Simulation summary

[mBEEF] tetragonal MnSn2 [I4/mcm, tetragonal], -1.2% isotropic strain within the (110) plane: calculated band gap = 0.00 eV
[r²SCAN+rVV10] tetragonal BiInOS2 [P4/nmm, tetragonal]: calculated smallest direct gap = 1.694 eV
[GGA-PBEsol] monoclinic Ni5Sn [C2/m, monoclinic]: calculated band gap = 0.00 eV
[PET-OMAD-S (machine-learned potential)] tetragonal KLiZnTe2 [I-4m2, tetragonal]: lowest zone-center optical phonon frequency (negative if imaginary) = 70.05 cm-1
[r²SCAN+SOC] orthorhombic YTiPd6 [Pmm2, orthorhombic]: DOS near EF (about ±0.2 eV) = 0.379 states/eV per atom
[HSE06] rhombohedral Y3ScO6 [R-3, rhombohedral], at a pressure of 4 GPa: average volume per atom = 13.7 Å3/atom
[PBEsol+SOC] tetragonal Fe6Ga2N [P4/mmm, tetragonal]: DOS near EF (about ±0.2 eV) = 0.777 states/eV per atom, max. atomic spin moment ms = 2.244 μB, largest absolute orbital contribution to an atom's magnetic moment = 0.057 μB
[GLLB-SC] vacancy-ordered double perovskite Cs2TeBr6, -0.75% uniaxial strain parallel to [001]: calculated band gap = 3.51 eV [lab value: unstrained Cs2TeBr6 (Fm-3m): optical gap 1.9 eV (powder, absorption edge)]
[GGA-PBEsol] tetragonal Ni6CuCo [P4/mmm, tetragonal]: DOS near EF (about ±0.2 eV) = 1.131 states/eV per atom, spin polarization near EF = -70.31 %, max. atomic spin moment ms = 1.747 μB, magnetocrystalline anisotropy energy (positive for an easy axis) = 0.080 meV/atom, magnetocrystalline anisotropy energy per unit volume (positive values favor an easy axis) = 1.220 MJ/m³, orbital magnetic moment μL of the most magnetic species = 0.083 μB
[HISS] tetragonal LiFe2B2 [I4/mmm, tetragonal]: calculated band gap = 0.00 eV
[LDA] cubic K2ZrTaO6 [Fm-3m, cubic], +2.25% equibiaxial strain in (001), other strain components zero: DOS near EF (about ±0.2 eV) = 0.526 states/eV per atom, elastic strain energy = 18.21 meV/atom, average in-plane stress (tensile positive) = 9.162 GPa
[GGA-PBEsol] tetragonal HfAlGa2 [P4/mmm, tetragonal]: DOS near EF (about ±0.2 eV) = 0.427 states/eV per atom, average Fermi velocity = 7.759 10⁵ m/s, Hill shear modulus = 43.13 GPa, isotropic Young's modulus in the Voigt–Reuss–Hill (VRH) scheme = 114.3 GPa, elastic stiffness constant C11 = 143.6 GPa, elastic stiffness constant C12 = 91.51 GPa
[PET-OMat-S (machine-learned potential)] Mg2Zn3S4Se [I-4m2]: lowest zone-center optical phonon frequency (negative if imaginary) = 56.29 cm-1
[GGA-PBEsol] tetragonal Sn3PdNi12 [P4/mmm, tetragonal]: E_f = -0.15 eV/atom
[SevenNet-0 (machine-learned potential)] FeAlGe [I4mm] (remark: without LO-TO splitting): ω_max(Γ) = 328 cm-1
[EAM (force field)] rhombohedral Mo2W5 [R-3m, rhombohedral] (remark: without LO-TO splitting): ω_max(Γ) = 243 cm-1